Task: estimate the an estimate of Ce³⁺'s light (PBEsol ΔSCF and a learned potential's force constants, scaled to measurement) result for LaGeBO5 (space group P31).
Answer: estimated Ce³⁺ 5d→4f emission energy 3.63 eV

Task: estimate the r²SCAN result for Ba₂AcPt (space group P4/nmm).
Answer: E_form -0.64 eV atom⁻¹

As measured, Cd4SiSe6 (Cc) has a band gap of 1.95 eV (monoclinic).
Task: estimate the QSGW result for Cd₄SiSe₆ (space group Cc).
Answer: lowest direct quasiparticle bandgap at the QSGW level 2.53 eV

Q: What does r²SCAN give for La₂H₄Se (space group R-3m)?
A: The E_form is -1.16 eV atom⁻¹.

Q: What does r2SCANh give for Ag₄BeGa₃(SO₄)₈ (space group P1) (remark: the magnetic order is undecided)?
A: The magnetic moment per atom is 0.02 Bohr magnetons per atom.

Q: What does r²SCAN give for the (10-14) surface of RbCeTe2 (space group R-3m)?
A: The surface formation energy is 0.28 J/m2.

Task: estimate the HSE06 result for marcasite-type RuP2 (space group Pnnm).
Answer: computed direct band gap 1.78 eV

Measurements on NaLa2RuO6 (P21/c) find a volume of 13.24 Å³/atom (diffraction).
Task: estimate the r²SCAN result for NaLa₂RuO₆ (space group P2₁/c).
Answer: cell volume per atom 13.3 Å³ per atom

Q: What does HSE06 give for Mg₂CdWO₆ (space group R3)?
A: The magnetic moment per atom is 0.00 Bohr magnetons per atom.

Q: What does r2SCAN+rVV10 give for La4GaI5 (space group C2/m)?
A: The E_form is -1.43 eV atom⁻¹.

Q: What does r2SCAN+rVV10 give for ZnBe₂S₃ (space group Cmc2₁)?
A: The cell volume per atom is 15.8 Å³ per atom.

Task: estimate the the study of a defect (r2SCAN, along one configuration coordinate) result for silver incorporated on the magnesium sublattice (Ag_Mg) in chalcopyrite MgGeP₂.
Answer: full width at half maximum of the defect emission at room temperature 0.21 eV and defect Huang-Rhys factor S 4.4